DFT results

Q: What does HSE06 give for DyMg₄O(BO₃)₃ [Cm] (remark: 4f levels left out)?
A: The calculated smallest direct band-gap energy Eg,dir is 5.98 eV.

Q: What does HSE06 give for Sr₂CaWO₆ [P2₁/c]?
A: The calculated smallest direct band-gap energy Eg,dir is 4.72 eV.
Experimentally, Sr2CaWO6 (P21/c) has a band gap of 3.6 eV (powder, diffuse reflectance).

Task: estimate the HSE06 result for CaZn4O5 [P3m1].
Answer: calculated smallest direct band-gap energy Eg,dir 1.99 eV

Q: What does HSE06 give for Sr₅Sn₂P₆ [Pbam]?
A: The calculated smallest direct band-gap energy Eg,dir is 1.05 eV and the calculated band gap with SOC is 1.02 eV.

Q: What does r2SCAN+U give for KMnPO₄·H₂O [Pmn2₁]?
A: The calculated smallest direct band-gap energy Eg,dir is 4.12 eV.

Task: estimate the HSE06 result for PbCl₂ (lead dichloride) [Fm-3m].
Answer: calculated smallest direct band-gap energy Eg,dir 5.14 eV
When PbCl2 (orthorhombic, Pnma) is measured, the band gap is 4.88 eV (298 K).

Task: estimate the HSE06 result for Cd₃Se₂S [Cc].
Answer: calculated smallest direct band-gap energy Eg,dir 1.69 eV

Task: estimate the HSE06 result for ZnScGaO₄ [C2/m].
Answer: calculated smallest direct band-gap energy Eg,dir 4.51 eV

Q: What does HSE06 give for GaAlSb₂ [R3m]?
A: The calculated smallest direct band-gap energy Eg,dir is 0.99 eV and the calculated band gap with SOC is 0.76 eV.

Q: What does HSE06 give for BaSrLaBiO₆ [P-1]?
A: The calculated smallest direct band-gap energy Eg,dir is 3.97 eV, the calculated band gap with SOC is 3.65 eV, the calculated density is 6.79 g cm⁻³ and the E_compound − E_competing phases is 10 meV per atom.

Task: estimate the HSE06 result for BaTe3 [P-421m].
Answer: calculated smallest direct band-gap energy Eg,dir 1.59 eV and calculated band gap with SOC 1.40 eV

Task: estimate the HSE06 result for Ag₁₈Bi₅TaSe₁₈ [P1].
Answer: calculated smallest direct band-gap energy Eg,dir 0.72 eV

Task: estimate the HSE06 result for Ca₆SiO₈ [Fm-3m].
Answer: calculated smallest direct band-gap energy Eg,dir 4.52 eV, calculated density 3.25 g cm⁻³ and E_compound − E_competing phases 157 meV per atom

Q: What does HSE06 give for Rb₂WO₄ (rubidium tungstate) [C2/m]?
A: The calculated smallest direct band-gap energy Eg,dir is 6.45 eV.

Q: What does HSE06 give for SiO2 [Ibam]?
A: The calculated smallest direct band-gap energy Eg,dir is 7.82 eV.
As measured, SiO2 (P42/mnm) has an optical gap of 8.75 eV (single crystal, 290 K, optical absorption threshold).

Q: What does HSE06 give for MgZnSi2P4 [I-4]?
A: The calculated smallest direct band-gap energy Eg,dir is 1.99 eV.

Task: estimate the HSE06 result for Ba₂CoO₄ [Pnma].
Answer: calculated smallest direct band-gap energy Eg,dir 3.20 eV, calculated density 5.58 g cm⁻³ and E_compound − E_competing phases -37 meV per atom

Q: What does HSE06 give for sanbornite (barium disilicate)?
A: The calculated smallest direct band-gap energy Eg,dir is 6.83 eV.

Q: What does r2SCANh give for Zn₁₂ZrSi₅O₂₄ [P1]?
A: The calculated smallest direct band-gap energy Eg,dir is 4.36 eV, the calculated band gap with SOC is 4.36 eV, the calculated density is 4.36 g cm⁻³ and the E_compound − E_competing phases is 42 meV per atom.

Q: What does r2SCAN+U give for MgMnGeO₄ [Pnma]?
A: The calculated smallest direct band-gap energy Eg,dir is 2.44 eV.

Q: What does HSE06 give for orthorhombic lanthanum tantalate?
A: The calculated smallest direct band-gap energy Eg,dir is 5.02 eV and the calculated band gap with SOC is 4.89 eV.

Task: estimate the HSE06 result for α-Bi₂O₂(SeO₃).
Answer: calculated smallest direct band-gap energy Eg,dir 4.06 eV and calculated band gap with SOC 3.70 eV

Q: What does HSE06 give for CdGa2GeN4 [I-42m]?
A: The calculated smallest direct band-gap energy Eg,dir is 2.44 eV.

Task: estimate the HSE06 result for BiMgO₃ [R3].
Answer: calculated smallest direct band-gap energy Eg,dir 2.68 eV